Sn$_3$VSSe$_7$ (Cm)
functional: LDA
electronic density of states near the Fermi level (within about 0.4 eV): 0.464 states/eV per atom
largest atomic spin magnetic moment: 0.000 Bohr magnetons

ordered Mg$_{0.5}$Zn$_{0.5}$Sc (Fm$\bar{3}$m)
functional: BLYP
electronic density of states near the Fermi level (within about 0.2 eV): 1.080 states/eV per atom
mean carrier speed at the Fermi energy: 2.388 10⁵ m/s

GdF$_3$ (Pnma)
functional: PBEsol
net spin moment: 1.75 μB/atom
measured: saturation moment per atom = 1.75 μB (powder, 2 K, VSM magnetometry)

D022 Al$_3$Ti
functional: HSE06
electronic density of states near the Fermi level (within about 0.4 eV): 0.335 states/eV per atom

CoFe$_4$Zr$_5$(110) slab (P4/mmm), 8.8 Å film
functional: PBEsol
net spin moment: 0.12 μB/atom

ScHf2NbO8 (C2), F substituting for O (4-fold site), 1 in 16
functional: r2SCAN
remark: doubtful: the result may have an error that comes from the set-up or the analysis
largest atomic spin magnetic moment: 0.517 Bohr magnetons

Mo2S2SeTe (P-6m2), I substituting for Se, 1 in 6
functional: PET-OMat-S+D3(BJ) (machine-learned potential)
energy of substitution: 1.09 eV

Ni$_2$HfSi$_2$ (I4/mmm), $\mathrm{La_{Hf}}$, 1 in 5
functional: r2SCAN
electronic density of states near the Fermi level (within about 0.4 eV): 0.553 states/eV per atom

CuScY (P4/nmm)
functional: PET-OMAD-S (machine-learned potential)
mean atomic volume: 21.9 Å3/atom

Ca2AlBiO6 (P21/c), (010) surface, 11.1 Å film
functional: LDA
remark: doubtful: it includes the strain energy of another functional's geometry
surface energy per unit area: 1.52 J/m^2

TlGeI$_3$ (Pnma)
functional: PET-OMat-S (machine-learned potential)
mean atomic volume: 39.4 Å3/atom

CdZn4Se4Te (I-4m2), (100) surface, 8.2 Å film
functional: PBEsol
surface energy per unit area: 0.36 J/m^2

Al$_2$O$_3$ (P2$_1$/c)
functional: r2SCAN+D3(BJ)-ATM
mean atomic volume: 9.5 Å3/atom
measured: Al2O3 (R-3c): volume = 8.47 Å³/atom (diffraction)

In$_2$Rh(111) slab (Fm$\bar{3}$m), 10.9 Å film
functional: HSE06
E$_{vac}$ − E$_F$: 3.96 eV

Ni$_2$Pd$_3$CoFe$_6$ (P4mm)
functional: PBEsol
electronic density of states near the Fermi level (within about 0.4 eV): 0.862 states/eV per atom
near-E$_F$ spin polarization: -55.46 %
largest atomic spin magnetic moment: 2.916 Bohr magnetons

Ga$_2$Co$_2$Ir$_2$FeHf (P$\bar{4}$m2)
functional: PBEsol
net spin moment: 0.49 μB/atom

PtNi$_2$F$_8$, (001)-cut slab, about 8 Å thick (on the ordered crystal's own axes), with Cl for the outermost F
functional: PBEsol
average distance from each atom to its closest neighbor: 2.039 angstrom
height difference Δz between the highest and lowest atoms: 9.239 angstrom
distance from a substituted site to the nearest host atom in the film: 2.207 angstrom

Zn$_2$CoLa$_6$ (P$\bar{6}$2m)
functional: HSE06
electronic density of states near the Fermi level (within about 0.4 eV): 0.977 states/eV per atom

Na2ZrGe2O7 (P-1), F substituting for O (site 4 of 7), 1 in 14
functional: r2SCAN
energy of substitution: 0.72 eV

Au$_2$NiSb$_6$(11$\bar{2}$0) slab (P$\bar{3}$1m), 13.6 Å film
functional: HSE06
E$_{vac}$ − E$_F$: 4.72 eV

TiNbPdZn (P4mm), (110) surface, 5.9 Å film
functional: vdW-DF-cx
remark: doubtful: it includes the strain energy of another functional's geometry
surface energy per unit area: 2.24 J/m^2

AlN (F-43m), Au substituting for Al, 1 in 16
functional: PBEsol+D3(BJ)
remark: doubtful: it includes the strain energy of another functional's geometry
energy of substitution: 7.89 eV

Al$_4$GaFe$_7$(10$\bar{1}$0) slab (P$\bar{3}$m1), 10.5 Å film
functional: HISS
remark: doubtful: it includes the strain energy of another functional's geometry
surface energy per unit area: 1.73 J/m^2

Cu$_2$CaSrP$_2$(11$\bar{2}$0) slab (P$\bar{3}$m1), 8.0 Å film
functional: HSE06
conduction band minimum below the vacuum level: 2.35 eV

Ni$_2$Pt$_7$Ir (Cm)
functional: PBEsol
mean atomic volume: 14.1 Å3/atom

SnZrS$_4$ (Pmc2$_1$)
functional: LAK
conduction-band effective mass: 0.51 mₑ

HfO$_2$ (Pmn2$_1$)
functional: r2SCAN
mean atomic volume: 11.0 Å3/atom
measured: HfO2 (P21/c): volume = 11.53 Å³/atom (diffraction)

SnSrP$_2$O$_8$ (P$\bar{3}$), neutral $\mathrm{V_{O}}$ (2-fold site), 36-atom cell
functional: evGW@r2SCAN
calculated largest eigenvalue gap in the neighborhood of the Fermi level: 7.330 eV
calculated energy of the lowest unoccupied state relative to the highest occupied state: 7.330 eV
measured: undoped SnSrP2O8 (phase not stated): optical gap = 3.76 eV (UV absorption edge, UV-Vis absorption)

Zn$_3$Zr$_4$Hf (P4/mmm), $\mathrm{Nb_{Zr}}$ (next to 4 Hf, 4 Zn and 4 Zr), 1 in 16
functional: N12
electronic density of states near the Fermi level (within about 0.4 eV): 0.842 states/eV per atom

Ni$_5$O$_8$ (R$\bar{3}$m), $\mathrm{Cl_{O}}$ (3-fold site), 1 in 16
functional: PBEsol
remark: doubtful: the cells may be in different spin or electronic states, so their differences needn't come from the stated change
energy of substitution: 1.54 eV

MgSr$_2$PoO$_6$ (C2/m), neutral $\mathrm{Po_{Sr}}$, 30-atom cell, from the pure elements
functional: PBEsol
E$_{form}$: 4.61 eV

LaPdIn (P-62m), (10-10) surface, 13.1 Å film
functional: r2SCAN
average distance from each atom to its closest neighbor: 2.906 angstrom
vertical distance between the film's topmost and bottommost nuclei: 11.73 angstrom
minimum nearest-neighbour distance: 2.801 angstrom